formula	space group	case	functional	remark	result	observed
TiTaNi4	F-43m, cubic	-	PBE	-	a 6.742 Å; crystal density 10.05 g/cm³; avg. NN distance rNN 2.519 Å	-
NbO2	-	sheet, +0.8% uniaxial strain along a shortest lattice vector	PW91	-	calculated Eg 0.0 eV	-
CsCu2Cl3	Cmcm, orthorhombic	with the lattice vectors of CsCu2Br3	PBE	-	electron band mass 0.47 m0	-
HfZrSi2O8	P2, monoclinic	-	r²SCAN	-	calculated minimum vertical band gap 3.990 eV	-
CdAl2O4	I-4	at 4 GPa	PBEsol	-	a 4.779 Å; cell length c 7.887 Å; crystal density 4.247 g/cm³; avg. NN distance rNN 1.819 Å; mean bond length between the O site and its 3 nearest neighbours 1.902 Å	-
bcc Fe	Im-3m, cubic	-	PBEsol	-	compression modulus 219 GPa	bulk modulus = 167 GPa (298 K)
WAg	Cmmm, orthorhombic	pressure: 2.5 GPa	rVV10	-	calculated Eg 0.0 eV	-
proustite Ag3AsS3	-	uniaxial [0001] strain of -3%	HSE06@PBE	-	calculated minimum vertical band gap 2.324 eV	unstrained Ag3AsS3 (R3c): smallest direct gap = 2.17 eV (optical absorption)
beta-GaSe	P63/mmc, hexagonal	pressure: 0.5 GPa	PBE+D3(BJ)	-	lowest zone-centre optic mode frequency (negative when imaginary) 23.42 1/cm	-
SnSi4C3Ge2	R3m	-	rev-vdW-DF2	-	E_f 0.1 eV per atom	-
NiBr2	P-3m1, trigonal	-	LDA	-	largest local spin magnetic moment μ_spin 1.316 Bohr magnetons; shear modulus (VRH average) 16.08 GPa; aggregate Young's modulus Y (VRH) 41.07 GPa; c11 100.2 GPa; c12 30.76 GPa; c13 12.27 GPa	NiBr2 (R-3m): ordered moment = 2 μB (for Ni)
GdZnTl	P63/mmc	+1.6% biaxial strain in the (0001) plane, other dimensions held	SevenNet-0 (machine-learned potential)	-	strain energy Es 5.031 meV/atom; avg. in-plane stress (+ = tension) 2.006 GPa	-
SeS	P1, triclinic	P1 ordered phase, 33% dissimilar pairs	PBE+D3(BJ)	doubtful	a 4.123 Å	-
Mn2SeTe	P-6m2, hexagonal	-	r²SCAN	-	total magnetic moment per atom 0.0 Bohr magnetons per atom	-
ZrP2	Pnma	+3% uniaxial strain along [010]	RPBE	-	DOS near EF (about ±0.4 eV) 0.176 states/eV per atom	-
Sr3P4	Fdd2, orthorhombic	uniaxial [001] strain of +4.5%	PBEsol	-	average volume per atom 26 Å³/atom	unstrained Sr3P4 (Fdd2): volume = 25.90 Å³/atom (diffraction)
TiPt2NiSi4	Pm, monoclinic	-	SCAN	-	DOS near EF (about ±0.2 eV) 0.508 states/eV per atom	-
InBN2	P3m1	on the lattice of GaBN2	GW (G₀W₀@PBE)	-	calculated minimum vertical band gap 2.660 eV	-
YSc2N3	Cmcm, orthorhombic	-	r²SCAN	-	average volume per atom 15 Å³/atom	-
In3Al2P3As2	Cm	-	PBEsol	-	calculated Eg 0.9 eV	-
ScInSn	F-43m, cubic	-	r²SCAN	without LO-TO splitting	ω_max(Γ) 160 1/cm	-
ZnGeNAs	P3m1, trigonal	pressure: 2.5 GPa	PBEsol	-	average volume per atom 16 Å³/atom	-
Mg2ZnO3	I4/mmm, tetragonal	(001) in-plane biaxial strain of -1.6%	rigid-ion Morse (force field)	-	average volume per atom 9 Å³/atom	-
Na3FeP2O8	C2/c, monoclinic	-	PBE+U	-	largest local spin magnetic moment μ_spin 4.360 Bohr magnetons	-
rock-salt NaBr	-	-	GW (G₀W₀@LDA)	-	calculated minimum vertical band gap 6.654 eV	band gap = 7.5 eV (NaCl structure, approximate value)
AgAuCl2	R-3m, rhombohedral	-	PBE	-	average volume per atom 22 Å³/atom	-
CoPt2Ni	Cmmm, orthorhombic	-	EAM (force field)	not the ground state	shear modulus (VRH average) 61.04 GPa; aggregate Young's modulus Y (VRH) 167.9 GPa; maximum zone-centre vibrational frequency of the computational cell 246.5 1/cm	-
Ge2Si	C2/m, monoclinic	(001) in-plane biaxial strain of -0.5%	PET-MAD-S 1.6 (machine-learned potential)	-	average volume per atom 22 Å³/atom	-
ScGaN2	P4/mmm, tetragonal	-	LAK	-	calculated minimum vertical band gap 0.811 eV	-
β-TaNO	P21/c, monoclinic	uniaxial [100] strain of +1.5%	LDA	-	average volume per atom 10 Å³/atom	unstrained TaNO (P21/c): volume = 10.76 Å³/atom (diffraction)
Ca2PbV2O8	R3m, rhombohedral	-	PBE+U	-	a 5.725 Å; cell length c 19.35 Å	-
CdHgTe2	Cm, monoclinic	-	r²SCAN	-	compression modulus 40 GPa	-